{"formula": "TiCoRuAl", "sg": "F-43m", "case": "holes", "xc": "r2SCAN+SOC", "remark": "The undoped crystal's own electrons and holes change the coefficient by 10 μV/K or more up to 10¹⁹ per cm³ at 300 K, up to 10²⁰ at 600 K and up to 10²⁰ at 900 K, and the second set's often at heavier doping and lower temperature too. Those values hang on the gap, and on giving electrons and holes the same relaxation time. HSE06 gives these bands a gap of 0.80 eV", "thermoelectric power at 600 K and a carrier density of 1e+18 cm⁻³ [μV/K]": 6, "thermoelectric power at 600 K and a carrier density of 1e+19 cm⁻³ [μV/K]": 34, "thermoelectric power at 600 K and a carrier density of 1e+20 cm⁻³ [μV/K]": 143, "thermoelectric power at 600 K and a carrier density of 1e+21 cm⁻³ [μV/K]": 61}
{"formula": "Ba2HfO4", "sg": "I4/mmm", "case": "at T = 300 K", "xc": "r²SCAN", "κ_ph ∥ a [W/mK]": 5.0, "κ_lat (b axis) [W/mK]": 5.0, "phonon thermal conductivity parallel to c [W/mK]": 3.5}
{"formula": "CdCu2SeSnTe3", "sg": "Cm", "xc": "HSE06+SOC", "conductivity-to-relaxation-time ratio (undoped, most conductive direction, 300 K) [×10¹⁸ per Ω m s]": 7.5e-05, "conductivity-to-relaxation-time ratio (undoped, most conductive direction, 600 K) [×10¹⁸ per Ω m s]": 0.029, "conductivity-to-relaxation-time ratio (undoped, most conductive direction, 900 K) [×10¹⁸ per Ω m s]": 0.28, "σ_2/τ (undoped, 300 K) [×10¹⁸ per Ω m s]": 5.9e-05, "σ_2/τ (undoped, 600 K) [×10¹⁸ per Ω m s]": 0.024, "σ_2/τ (undoped, 900 K) [×10¹⁸ per Ω m s]": 0.23}
{"formula": "YCoGa5", "sg": "P4/mmm", "xc": "r²SCAN", "ω_p [eV]": 4.8, "⟨v_F²⟩^(1/2) [×10⁶ m/s]": 0.75, "logarithmic average phonon frequency ω_log [meV]": 15, "Allen–Dynes root-mean-square phonon frequency ω_2 [meV]": 18, "EPC constant λ × second moment of the phonon energy ⟨ω²⟩ [meV²]": 98, "median phonon energy weighted by α²F(ω)/ω [meV]": 16}
{"formula": "AsO6Sr3", "sg": "Cmc21", "xc": "HSE06", "electronic dielectric constant": 4.79, "refractive index": 2.19, "birefringence": 1.305, "below-gap reflectance": 0.139, "α_e [Å³ per formula unit]": 22.2}
{"formula": "B2CaLi4O6", "sg": "Pnnm", "xc": "r²SCAN", "remark": "without LO-TO splitting", "ω_max(Γ) [cm⁻¹]": 1394}
{"formula": "AlB2", "sg": "P6/mmm", "xc": "r²SCAN", "remark": "without LO-TO splitting", "ω_max(Γ) [cm⁻¹]": 993, "experiment": "highest zone-centre phonon 980 cm⁻¹ (hexagonal AlB2-type, Raman scattering)"}
{"formula": "OZn", "sg": "P63mc", "case": "at T = 300 K", "xc": "r²SCAN", "lattice thermal conductivity along the a axis within a single 100 nm grain [W/mK]": 19, "b-axis κ_ph within one 100 nm crystallite [W/mK]": 19, "lattice contribution to the thermal conductivity along c within one grain of size 100 nm [W/mK]": 17}
{"formula": "CrLiO7P2", "sg": "P21", "xc": "r2SCAN+U and HSE06", "C44 [GPa]": 70.6, "C55 [GPa]": 49.1, "C66 [GPa]": 78.2, "C15 [GPa]": -29.0, "C25 [GPa]": -26.0, "C35 [GPa]": -24.9}
{"formula": "CaO5Ti2", "sg": "Pmmn", "xc": "r²SCAN", "root-mean-square displacement of Ca along one axis at 0 K [Å]": 0.050, "root-mean-square displacement of Ti along one axis at 0 K [Å]": 0.039, "root-mean-square displacement of O along one axis at 0 K [Å]": 0.058}
{"formula": "SrZn2Ti2O7", "sg": "Imm2", "xc": "r²SCAN", "average on-site IFC (Sr) [N/m]": 119, "average on-site IFC (Zn) [N/m]": 149, "average on-site IFC (Ti) [N/m]": 449, "average on-site IFC (O) [N/m]": 203}
{"formula": "Ga3O3(AsO4)", "sg": "R3m", "case": "at 300 K", "xc": "r²SCAN", "median mean free path of heat-carrying phonons [nm]": 30, "thermal-conductivity-weighted median phonon group velocity [km/s]": 3.3, "τ_median of heat-conducting phonons [ps]": 8.8}